compound; symmetry; case; theory; remark; result; measured
SnGeSSe; R3m; -; r2SCAN meta-GGA; doubtful; electron effective mass 0.27 m₀; -
Ba2OSe; P3m1; -; HSE06 hybrid DFT; -; computed lowest direct bandgap 3.090 eV; -
CrMn2S3; C2/m; -; GGA-PBEsol; -; "near-Fermi-level density of states (DOS, window half-width ≈ 0.4 eV) 0.554 states/eV per atom; spin polarization P close to the Fermi level -27.10 %; largest local magnetic moment (spin contribution) 2.889 μ_B"; -
YFe2B2; I4/mmm; -; MACE-MPA-0 (machine-learned potential); -; V/N 12 A^3/atom; -
PdCu3InBi; P-6m2; at 4 GPa; GGA-PBE; -; V/N 17 A^3/atom; -
HfAu2; I4/mmm; -; GGA-PBEsol; -; "ρ 17.74 g/cc; average nearest-neighbour interatomic distance 2.870 angstrom; a 3.518 angstrom; cell length c 8.658 angstrom; Hf-site bond length averaged over the 10 nearest neighbours 2.880 angstrom"; a = 3.52 Å (MoSi2 type)
Cs2Pb2Cl5Br; Cmmm; -; PET-OMat-S (machine-learned potential); -; compression modulus 21 GPa; -
LuTaO4; P-4m2; -; PET-OMAD-S (machine-learned potential); -; V/N 11 A^3/atom; LuTaO4 (P2/c): volume = 11.92 Å³/atom (diffraction)
WP; Fm-3m; -; PW91; -; V/N 15 A^3/atom; WP (Pnma): volume = 14.39 Å³/atom (diffraction)
TiSn3S8; R-3m; +2% uniaxial strain along [11-20]; GGA-PBEsol; -; V/N 22 A^3/atom; -
ordered Zn0.25Cd0.75Te; P-43m; -; MACE-MPA-0 (machine-learned potential); -; V/N 35 A^3/atom; -
body-centered tetragonal In; -; -; MACE-MPA-0 (machine-learned potential); -; highest phonon frequency at q = 0 for the cell used in the calculation 88.50 cm⁻¹; -
FeSeS; Pmn21; +1.2% biaxial strain in the (100) plane; GGA-PBEsol; without LO-TO splitting; highest phonon wavenumber at q = 0 (without LO–TO splitting) 397 cm⁻¹; -
Hf2ZrSiO8; Cmmm; on the lattice of Hf2ZrTiO8; LAK; -; electron effective mass 1.05 m₀; -
GaAl3O6; R3; +1.5% biaxial strain in the (11-20) plane; PBE+D3(BJ); -; computed bandgap energy 4.6 eV; GaAl3O6 (alloy, R-3c): band gap = 7.88 eV (film, XPS energy-loss onset)
Au5Ni3Sn8; P-3m1; -; PET-OMat-S (machine-learned potential); -; compression modulus 83 GPa; -
Ga4ScAlN6; Cm; -3.6% uniaxial strain along [001]; PET-MAD-S 1.6 (machine-learned potential); -; V/N 12 A^3/atom; -
RbH8AlN4; P4/n; -; SevenNet-l3i5+D3(BJ) (machine-learned potential); -; V/N 10 A^3/atom; volume = 10.55 Å³/atom (diffraction)
CdSiAsCl; P3m1; at 6 GPa; vdW-DF-C09; -; computed bandgap energy 0.0 eV; -
NaS2; P-3m1; -; RPBE+D3; -; formation energy per atom 0.2 eV per atom; NaS2 (I-42d): formation enthalpy = -49.2 kcal/mol (298 K)
epsilon-FeSi; P213; -3% uniaxial strain along [111]; GGA-PBEsol; without LO-TO splitting; highest phonon wavenumber at q = 0 (without LO–TO splitting) 510 cm⁻¹; unstrained FeSi (cubic B20, P213): highest zone-centre phonon = 436 cm⁻¹ (Raman scattering)
Ga3AlSb4; R3m; -2% uniaxial strain along [0001]; r2SCAN+D3(BJ); -; V/N 28 A^3/atom; -
ScHf5; P-62m; at 1 GPa; GGA-PBE; -; near-Fermi-level density of states (DOS, window half-width ≈ 0.2 eV) 0.668 states/eV per atom; -
Co4NiAl5; P4/m; -1.2% biaxial strain in the (001) plane; TPSS; -; "near-Fermi-level density of states (DOS, window half-width ≈ 0.2 eV) 0.454 states/eV per atom; spin polarization P close to the Fermi level 49.15 %; largest local magnetic moment (spin contribution) 0.375 μ_B"; -